| Formula | Space group | Case | measured | Method | Remark | Result |
|---|---|---|---|---|---|---|
| SnSi5C6 | P3m1 | +0.75% biaxial strain parallel to (10-10) | - | PBEsol | - | strain energy 1.872 meV atom⁻¹; mean biaxial stress (tension positive) 3.602 GPa |
| Au2Zr | I4/mmm | - | - | LDA+SOC | - | density of states within about 0.2 eV of the Fermi energy 0.553 states/eV per atom; avg. Fermi velocity v_F 2.434 10⁵ m/s |
| LiNaClI | R3m | at 1 GPa | - | LDA | - | theoretical E_g^dir 3.138 eV |
| niobium oxide diiodide (NbOI2) | C2 | uniaxial strain ∥ [001]: -3%, transverse dimensions constant | NbOI2 (C2): optical gap = 1.74 eV (nanostructure, 100 nm, optical absorption) | r²SCAN+rVV10 | - | theoretical E_g 1.08 eV |
| Ta3Cr2TiC6 | P3 | - | - | PBE | - | volume per atom 11.1 Å^3/atom |
| TiCu | Cmcm | at the lattice parameters of CuZr | - | AM05 | - | density of states within about 0.2 eV of the Fermi energy 1.606 states/eV per atom |
| CoFeSi4 | R-3m | - | - | PBE | - | a-axis lattice constant 3.801 angstrom; lattice parameter c 18.60 angstrom; density ρ 4.862 g/cm³; mean nearest-neighbour (NN) spacing 2.326 angstrom |
| wurtzite aluminum nitride | - | +0.8% biaxial strain parallel to (10-10) | unstrained AlN (adamantine, P63mc): band gap = 6.2 eV (300 K) | HSEsol | - | theoretical E_g 5.73 eV |
| actinium chloride (AcCl3) | P63/m | - | - | r²SCAN+D4 | - | lowest optical phonon frequency at Γ (imaginary shown as negative) 65.96 1/cm; ε_∞ (isotropic average) 3.263; long-wavelength refractive index n_∞ averaged over polarisation directions 1.806; refractive index difference n_e − n_o 0.062 |
| GeSi3O8 | P312 | - | - | WC | doubtful: it includes the strain energy of another functional's geometry | ΔE_f -2.35 eV/atom |
| anatase (titanium dioxide) | - | +0.5% biaxial strain parallel to (110) | unstrained TiO2 (anatase, I41/amd): smallest direct gap = 3.5 eV | GFN1-xTB (tight binding) | - | theoretical E_g^dir 1.774 eV |
| Ru2Ge | P63/mmc | at 4.5 GPa | - | r²SCAN+rVV10 | - | density of states within about 0.2 eV of the Fermi energy 0.922 states/eV per atom; spin polarization near E_F -50.47 %; highest spin magnetic moment among all atomic sites 1.155 μ_B |
| ordered AlAs0.8Sb0.2 | I-4m2 | +1% biaxial strain parallel to (001) | - | PBEsol | without LO-TO splitting | highest phonon wavenumber at q = 0 (without LO–TO splitting) 367 1/cm |
| Mg4GeSiO8 | P3m1 | - | - | r²SCAN | doubtful: the differences between the cells may be largely numerical noise or rounding | m_e* 0.44 mₑ |
| Al8CuRuMo2 | Pmm2 | -2% biaxial strain parallel to (001) | - | PET-OMAD-S (machine-learned potential) | - | strain energy 13.60 meV atom⁻¹; mean biaxial stress (tension positive) -6.474 GPa |
| InAlAsSb | Pmm2 | - | - | PBEsol | - | theoretical E_g 0.18 eV |